Calculated properties

- tetragonal In₅PAs₄ [I4̄], -2% uniaxial strain along [100]: LDA c 6.038 angstrom, density ρ 5.636 g cm⁻³, average nearest-neighbor distance ⟨dNN⟩ 2.563 angstrom, minimum distance from P to its nearest neighbors 2.525 angstrom, longest P–X distance (X = first-shell neighbor) 2.529 angstrom, ⟨ε⊥⟩ 0.711 %
- alpha-Ti: PBEsol lowest optical phonon frequency at Γ (imaginary shown as negative) 126.5 cm⁻¹
- trigonal PdRb₂C₂ [P3̄m1]: LDA density ρ 4.103 g cm⁻³, average nearest-neighbor distance ⟨dNN⟩ 2.118 angstrom, a 5.208 angstrom, c 5.193 angstrom, mean distance d_avg of the 12 nearest atoms from the Rb site 3.415 angstrom [experiment: a = 5.36 Å (295 K, synchrotron powder diffraction)]
- SnGe2N4 [Imma], +1% biaxial strain in the (001) plane: PET-OMAD-S (machine-learned potential) average volume per atom 11.2 Å3/atom
- trigonal Al₃As₂Sb [P3m1], +0.75% uniaxial strain along [1-100]: PBEsol average volume per atom 25.1 Å3/atom
- Ag2In2SeS3 [C2]: PET-MAD-S 1.6 (machine-learned potential) average volume per atom 25.3 Å3/atom
- InSb3SeTe5 [Cm]: LDA average volume per atom 29.6 Å3/atom
- hexagonal Al₃Ta₃C₅ [P6₃/mmc], at 5 GPa: PBEsol a 3.222 angstrom, c 26.42 angstrom, density ρ 9.563 g cm⁻³, average nearest-neighbor distance ⟨dNN⟩ 2.068 angstrom, minimum distance from C to its nearest neighbors 1.860 angstrom, longest C–X distance (X = first-shell neighbor) 2.238 angstrom
- AsNbS4 [I-4]: PBEsol (remark: without LO-TO splitting) highest optical phonon frequency at Γ 391 cm⁻¹
- hexagonal Mo₃WS₈ [P6̄m2], -2% biaxial strain in the (0001) plane: PBE+D3(BJ) electron effective mass m* 0.50 mₑ
- cubic NbTiLaCsO₆ [F4̄3m]: SevenNet-0 (machine-learned potential) ΔEf -2.71 eV atom⁻¹
- CuPt-ordered GaAlAs2 [R3m]: GFN1-xTB (tight binding) lowest optical phonon frequency at Γ (imaginary shown as negative) 44.18 cm⁻¹
- PtSe₂, 2D sheet: MS2 lowest optical phonon frequency at Γ (imaginary shown as negative) 182.7 cm⁻¹
- orthorhombic NiSi [Pmmn], -0.75% biaxial strain in the (001) plane: PBE (remark: without LO-TO splitting) highest optical phonon frequency at Γ 398 cm⁻¹ [experiment: NiSi (Pnma): highest zone-centre phonon = 398 cm⁻¹ (film, Raman scattering at room temperature)]
- tetragonal CdZnO₂ [P4/mmm], at 12 GPa: PBEsol Fermi-level density of states 0.044 states/eV per atom
- rhombohedral SnSb₂O₆ [R3], +0.5% uniaxial strain along [11-20]: MACE-MPA-0+D3(BJ) (machine-learned potential) average volume per atom 15.0 Å3/atom